Calculated properties

Calculations on the (110) surface of FeCo4Pt5 (space group Pmmm) (4.3 Å film) with r²SCAN yield a magnetization M of 1.43 μ_B/atom.
With HSE06, we obtain for monoclinic TiSe2O6 (space group P2_1/c, no. 14) a theoretical energy gap of 4.01 eV.
With r²SCAN, we obtain for CoPd2Sb8 (space group P-1) a V/N of 23.6 Å^3/atom.
Calculations on monoclinic W3Se3S2Te (space group Cm, no. 8) with HSE06+D3 yield a mixing enthalpy with respect to Cm W3S5Te and Cm W3Se5Te of 5.828 meV atom⁻¹.
Calculations on a (11-20) slab of rhombohedral RbAmO2F2 (space group R-3m, no. 166) (8.5 Å thin film) with PBEsol (remark: doubtful) yield a DOS near E_F (about ±0.2 eV) of 0.885 states/eV per atom and a spin polarization near E_F of 100 %.
Calculations on monoclinic CsRbLiSb (cesium rubidium lithium antimonide) (space group P2_1/m, no. 11) with PBE0 yield an optical transition energy (median) of 4.077 eV.
Calculations on tetragonal intermetallic Ti2Rh3 (space group I4/mmm, no. 139) with r2SCAN+rVV10 (remark: doubtful: it includes the strain energy of another functional's geometry) yield a ΔE_f of -0.75 eV per atom.
Calculations on monoclinic ordered In0.375Ga0.625As (space group Pm, no. 6) with PBEsol yield a theoretical energy gap between occupied and unoccupied states of 0.000 eV.
As measured, PbSbO2I (alloy, I4/mmm) has a band gap of 2.48 eV (UV/Vis diffuse reflectance). With HSEsol, we obtain for PbSbO2I (space group P21/m) a theoretical smallest direct gap of 3.154 eV and a hole effective mass (harmonic mean over directions) of 1.050 mₑ.
With EAM (force field), we obtain for monoclinic intermetallic Ti3Pt5Ag4 (space group Cm, no. 8) an incompressibility of 150 GPa.
With r2SCAN+rVV10, we obtain for trigonal MnSbTe (space group P3m1, no. 156) an elastic constant C12 of 15.89 GPa, an elastic constant C13 of 27.64 GPa, an elastic constant C33 of 39.06 GPa, an elastic constant C44 of 2.35 GPa, a largest atomic spin magnetic moment of 3.419 Bohr magnetons and a polycrystalline Poisson's ratio ν (Hill average) of 0.402.
Calculations on triclinic In7PbO12 (indium lead oxide) (space group P1, no. 1) (near configuration) with r²SCAN (remark: doubtful: the reference from which the result counts may be unsound) yield a defect–defect interaction energy (negative if attractive) of -0.485 eV.
With SCAN+rVV10, we obtain for a neutral V(Si) center in trigonal CoAl6Si2 (cobalt aluminum silicide) (space group P31m, no. 157) (simulation box of 27 atoms) a DOS near E_F (about ±0.4 eV) of 0.310 states/eV per atom.
With HSE12s, we obtain for a Co(Cu) center in rhombohedral intermetallic NiCu2Sn4 (space group R-3m, no. 166) (sublattice concentration 1/8) a DOS near E_F (about ±0.4 eV) of 0.324 states/eV per atom.
With WC, we obtain for GdBi (space group Fm-3m) a magnetization M of 3.49 μ_B/atom.
With r²SCAN, we obtain for a Zn(Ag) center in tetragonal intermetallic La5Ag (space group P4/mmm, no. 123) (sublattice concentration 1/4) a cell length a of 3.801 Å, a lattice parameter c of 14.02 Å, a ⟨d_NN⟩ (dopant site, 8-fold coordination) of 3.258 Å and a change in average atomic volume of 0.166 %.
With PBEsol, we obtain for orthorhombic ZnSiSbAs (space group I2_12_12_1, no. 24) an incompressibility of 64 GPa.
Calculations on a (001) slab of cubic PtSbSe (space group P2_13, no. 198) (9.5 Å thin film) with PBEsol yield a mean NN distance of 2.566 Å, a height difference between the highest and lowest nuclei in the film of 7.978 Å and a shortest interatomic distance d_min of 2.510 Å.
With r²SCAN, we obtain for a (0001) slab of trigonal Na3InCl6 (18.5 Å thin film) a theoretical smallest direct gap of 4.224 eV.
With PET-OMat-S (machine-learned potential), we obtain for a neutral Y vacancy in Y12Ni6Sn (space group Im-3) (38-atom cell, from the pure elements) an E_f of 2.21 eV.
With HSE06, we obtain for a (11-20) slab of trigonal ordered In0.25Ga0.75P0.75Sb0.25 (space group P3m1, no. 156) (4.0 Å thin film) (remark: doubtful: it includes the strain energy of another functional's geometry) a specific surface energy of 0.44 J m-2.
Calculations on ZrPd14In (space group P4/mmm) with r²SCAN yield a DOS near E_F (about ±0.4 eV) of 0.975 states/eV per atom.
Calculations on a (10-11) slab of trigonal YAlSi2 (yttrium aluminum silicide) (space group P-3m1, no. 164) (16.9 Å thin film) with r²SCAN yield a workfunction of 4.29 eV.
With r2SCAN+rVV10, we obtain for a neutral V(Bi) center (site 2 of 4) in trigonal Bi4Sb2SeTe8 (space group P3m1, no. 156) (simulation box of 45 atoms) (remark: doubtful: the moment doesn't fit the electron count, so bands are partly filled on this k-mesh) a net spin magnetisation per cell of 1.193 Bohr magnetons and a largest atomic spin magnetic moment of 0.155 Bohr magnetons.